First-principles data

Formula  Space group  System  experiment  Theory  Average volume per atom [Å^3/atom]
AgPd  P3m1  -  -  GGA-PBEsol  15.5
rhombohedral CsBrF6  R-3m, no. 166  +1.5% biaxial strain parallel to (11-20)  unstrained CsBrF6 (R-3): volume = 17.48 Å³/atom (diffraction)  HISS+SOC  20.4
MnCu2SiS4  Pmn21  -  -  SevenNet-l3i5 (machine-learned potential)  18.6
monoclinic LaAuO3  P2_1/m, no. 11  -  LaAuO3 (Pbcm): volume = 15.02 Å³/atom (diffraction)  optB88-vdW  16.0
cubic RbAu  Fm-3m, no. 225  -  RbAu (Pm-3m): volume = 34.64 Å³/atom (diffraction)  HSE  45.6
AlB2-type VB2  -  -  volume = 7.82 Å³/atom (diffraction)  r²SCAN  7.8
δ-AuSn  P63/mmc  +1% uniaxial strain along [0001]  unstrained AuSn (P63/mmc): volume = 22.35 Å³/atom (diffraction)  GAM  26.1
tetragonal In4N2PAs  P-42m, no. 111  -  -  r²SCAN  20.8